Simulation summary

| compound | space group | system | method | remark | result | observed |
|---|---|---|---|---|---|---|
| Sr2ZrTiO6 (strontium zirconium titanium oxide) | P4/mmm | P4/mmm order with 33% unlike pairs | PBE | doubtful: it includes the strain energy of another functional's geometry | energy relative to the Fm-3m order 19.75 meV/atom | - |
| Mo2Se3Te | P3m1 | +1.5% uniaxial strain along [0001], other dimensions held | PBE+D3(BJ) | doubtful | mean electronic relative permittivity 15.18; long-wavelength refractive index (mean over directions) 3.896 | - |
| fluorite-type PtAl2 | Fm-3m | - | PBE | - | lattice constant a 5.945 Å; density 7.874 g/cm³; mean distance to the nearest neighbour 2.574 Å | a = 5.92 Å (cF12), density = 7.963 g/cm³ (X-ray) |
| SnGeSi2O8 | P1 | +1% biaxial strain in the (001) plane | PBE | - | volume 16.7 Å³/atom | - |
| InGaAl2N4 (indium gallium aluminum nitride) | P-42m | - | PBE | - | elastic constant C33 234.4 GPa; elastic constant C44 129.8 GPa | - |
| Mg2CdZnS4 (magnesium cadmium zinc sulfide) | Pm | +1.5% biaxial strain in the (010) plane | PET-OMAD-S (machine-learned potential) | - | volume 22.6 Å³/atom | - |
| Pb2Pt3STe | R3m | -0.5% uniaxial strain along [0001] | PBE | - | energy relative to the unstrained cell 0.045 meV/atom; uniaxial stress, positive in tension -0.236 GPa | - |
| intermetallic Ni3Cu3Sn2 | Pmm2 | +2.4% biaxial strain in the (001) plane | LDA | doubtful | longest distance from Ni to its first shell of neighbours 2.740 Å | - |
| RbCr3TaO9 (rubidium chromium tantalum oxide) | Pmn21 | - | PBE+U | - | lattice constant a 3.926 Å; lattice constant b 6.244 Å; lattice constant c 14.78 Å | - |
| CuMn2InTe4 | I-42m | - | PBEsol | - | magnetic moment 0.00 μB/atom | - |
| C6Si5Sn | P3m1 | +1.6% uniaxial strain along [0001] | GFN1-xTB (tight binding) | - | volume 11.7 Å³/atom | - |
| infinite-layer FeO2Sr | - | - | PBEsol | doubtful: it includes the strain energy of another functional's geometry | formation energy -2.02 eV/atom | - |
| ordered W0.5Mo0.5Se2 | P-6m2 | -0.75% biaxial strain in the (0001) plane | LDA | - | volume 19.2 Å³/atom | - |
| γ-Si3N4 | Fd-3m | - | HSE06@PBE | - | computed band gap 4.67 eV | band gap = 4.8 eV (cubic spinel, powder, soft X-ray absorption and emission spectroscopy) |
| As2Ga2In3P3 | R3m | at 3 GPa | r2SCAN+D4 | - | volume 23.4 Å³/atom | - |
| GePd2Pt2Si3 | Pm | -3.6% uniaxial strain along [100] | r2SCAN | - | longest distance from Pt to its first shell of neighbours 3.028 Å; mean transverse strain 1.193 % | - |
| CNNb2 | Imma | - | r2SCAN | doubtful | energy relative to the R-3m order 21.93 meV/atom | - |
| NbP (niobium phosphide) | I41md | +2.25% biaxial strain in the (001) plane, other dimensions held | PBEsol | - | energy relative to the unstrained cell 23.48 meV/atom; mean in-plane stress, positive in tension 10.41 GPa | - |
| As3GaIn3Sb | R3m | +0.5% biaxial strain in the (0001) plane | PBE | - | volume 30.0 Å³/atom | - |
| ordered TiSi0.5Ge0.5 | P2/m | -3.6% uniaxial strain along [100] | r2SCAN | - | density of states within about 0.2 eV of the Fermi level 0.465 states/eV per atom; energy relative to the unstrained cell 9.951 meV/atom; uniaxial stress, positive in tension -6.239 GPa | - |
| ordered Pt2Ge1.5Si1.5 | Pm | - | LDA | doubtful: it includes the strain energy of another functional's geometry | formation energy -0.47 eV/atom | - |
| cubic zirconium nitride | - | - | SevenNet-l3i5 (machine-learned potential) | - | volume 12.3 Å³/atom | volume = 11.99 Å³/atom (diffraction) |
| intermetallic Sc2Nb2AuCu | Cm | +1.5% biaxial strain in the (001) plane | PBEsol | - | volume 17.9 Å³/atom | - |
| C3GePb4 | Amm2 | -3% biaxial strain in the (010) plane, other dimensions held | rev-vdW-DF2 | - | computed band gap 0.00 eV | - |
| intermetallic TiMo3 | Cmmm | - | PBEsol | - | lowest optical phonon at the zone centre (negative if imaginary) 110.9 cm⁻¹ | - |
| SrSnO3 | Imma | - | rev-vdW-DF2 | - | electron effective mass 0.34 m_e | - |
| CdCu2Se4Si | I-4 | +2.4% biaxial strain in the (001) plane, other dimensions held | RPBE | - | hole mass (harmonic mean over directions) 0.266 m_e | - |
| AsGaInSb | P3m1 | - | PBEsol | - | lowest optical phonon at the zone centre (negative if imaginary) 32.57 cm⁻¹ | - |
| TaTeSe | - | sheet | r2SCAN | - | lattice constant a 3.584 Å; lattice constant b 6.194 Å; mean distance to the nearest neighbour 2.665 Å; height between the outermost atoms 3.811 Å; shortest distance from Ta to its first shell of neighbours 2.592 Å; longest distance from Ta to its first shell of neighbours 2.814 Å | - |
| Hf3N8Si3 | P-6 | - | HSE06 | - | computed band gap 3.53 eV | - |
| Ge4S5Zn | I4/mmm | - | PET-OMat-S (machine-learned potential) | - | lowest optical phonon at the zone centre (negative if imaginary) -147.3 cm⁻¹ | - |
| Hf3SnS8 (hafnium tin sulfide) | - | freestanding sheet | vdW-DF-C09 | - | work function 6.40 eV | - |